Computed values

compound, symmetry, lab value, theory, volume [Å³/atom]
Ta2Mn2SiP, Pmc2_1, -, r2SCAN+rVV10, 13
boron monoselenide, P6_3/mmc, -, vdW-DF-cx, 16
InBrF2, Imma, -, r2SCAN+rVV10, 18
SnNbS2, P6_3/mmc, volume 20.78 Å³/atom (diffraction), r²SCAN, 21
Er2RhSi3, P6_3/mmc, volume 18.42 Å³/atom (diffraction), r2SCAN+rVV10, 18
Cr5Se8, C2/m, -, r²SCAN, 23
Li4Zr9N12, C2/m, -, r²SCAN, 12
MoIrPt2, C2/m, -, r²SCAN, 15
BaAuSi, P6_3/mmc, -, r²SCAN, 27
Ta3Zn2N2, P6_3/mmc, -, r²SCAN, 13
Sc8As4S3, C2/m, -, r²SCAN, 20
Ba4Pt6O19, I23, -, r²SCAN, 14
La8Gd8Al16O47, Pm, -, r²SCAN, 11
L10 TiGa, -, -, r²SCAN, 15
Co5Ge, P-3m1, -, r²SCAN, 11
K2Pb3O4, P1, -, r²SCAN, 22
Cd2ScTaO6, P2_1/c, -, r²SCAN, 12
Mn2FeRh3Sb2, P-4m2, -, r²SCAN, 15
tantalum monophosphide, P6_3/mmc, -, r²SCAN, 16
Rb3Ga10Sb7, I41md, -, r2SCAN+rVV10, 28
Fe2NiPt2Cu, Fdd2, -, r²SCAN, 13
magnesium gallium selenide, R-3m, -, HSE06+D3, 23
Au6AlSe2, P2_1/m, -, GGA-PBEsol, 20
Y7Co6Al5, Pmn2_1, -, r²SCAN, 19
ordered Ga0.25Al0.75N, Cm, -, r2SCAN+rVV10, 11
lutetium molybdate, P-42_1m, -, r²SCAN, 16
Ba2Co2O5, Imma, -, r2SCAN+U, 14
Zr6TlB10Bi, P3m1, -, r2SCAN+rVV10, 13
MgFeO2, Pmmn, -, r2SCAN+U, 10
LiCuNi2V2O8, C2/m, -, r2SCAN+rVV10, 10
La11Cr4ThN20, Cm, -, r²SCAN, 15
Cs17Pr18CuS36, P3m1, -, HSEsol, 31